* tantalum niobium vanadium nitride TaNbV4N6 (Amm2): r2SCAN+rVV10 average DOS within approximately ±0.4 eV of the Fermi level 0.284 states/eV per atom
* corundum-type Ga2O3, (10-11)-oriented surface, 4.1 Å thick: GGA-PBEsol conduction band minimum below the vacuum level 4.8 eV [experiment: Ga2O3 (C2/m): electron affinity 4 eV]
* NiSi, (001) film, about 14 Å thick, with Co for the outermost Ni: GGA-PBEsol work function φ 4.6 eV
* praseodymium nickel iodide Pr2Ni2I (P63/mmc): DFT-LDA largest local spin magnetic moment μ_spin 2.189 μB
* ordered ZnSe0.5S0.5 (P3m1): HSE06@PBE calculated largest spacing between adjacent energy levels near the Fermi level 2.537 eV, calculated electronic gap between occupied and empty levels 2.537 eV
* indium phosphide InP, slab cut parallel to the (10-10) plane, ~10 Å thick, outermost P replaced by As: GGA-PBE (remark: doubtful) average DOS within approximately ±0.2 eV of the Fermi level 0.417 states/eV per atom
* Ge2SSe (P21/m), sheet, 2 layers: DFT-LDA VBM depth below vacuum 4.9 eV [experiment: Ge2SSe (alloy, Pnma): ionisation energy 5.6 eV (XPS)]
* lead bismuth telluride PbBi4Te7 (P-3m1), neutral Te antisite on the Bi site (site 2 of 2), calculated in a cell of 36 atoms: r2SCAN+D3(BJ) calculated largest spacing between adjacent energy levels near the Fermi level 0.515 eV, calculated electronic gap between occupied and empty levels 0.000 eV [experiment: undoped PbBi4Te7 (P-3m1): band gap 0.2 eV]
* Al3P2As (I-4m2), Ge substituting for Al (next to 4 P), on 1 of 15 sublattice sites: RPBE calculated largest spacing between adjacent energy levels near the Fermi level 1.488 eV, calculated electronic gap between occupied and empty levels 0.000 eV
* Si3C (P3m1), (11-20)-oriented surface, 6.7 Å thick: GGA-PBEsol surface energy per unit area 0.8 J/m²
* ZrGe (Pnma), (010) surface, 7.9 Å film: AM05 (remark: doubtful: it includes the strain energy of another functional's geometry) surface energy per unit area 1.7 J/m²
* TaRhTe4 (Pmn21), sheet, 2 layers: PBE+D3(BJ) average nearest-neighbor distance 2.694 Å, vertical height h between the lowest and highest atoms 10.48 Å, average spacing between neighboring layers 6.476 Å
* rock-salt KBr (Fm-3m): r²SCAN direction-averaged optical dielectric constant 2.446, mean long-wavelength refractive index 1.564, optical anisotropy Δn (n_e − n_o) 0.000 [experiment: electronic permittivity 2.39 (low temperature), refractive index 1.559 (cubic, at 589 nm, 298 K)]
* Ga4PN3 (P-43m): CHGNet 0.3.0 (machine-learned potential) V/N 14 Å3/atom
* Cr (Im-3m), (111) surface, 5.7 Å film: GGA-PBEsol (remark: doubtful) surface energy per unit area 4.0 J/m² [experiment: Cr (bcc, Im-3m): mean surface energy 2.32 J/m² (value for 0 K)]
* ordered Ge0.75Si0.25 (C2/m), (110)-oriented surface, 11.4 Å thick hydrogen-passivated film: GGA-PBEsol z_max − z_min of the non-H nuclei in the slab 11.35 Å, shortest distance between non-H atoms 2.350 Å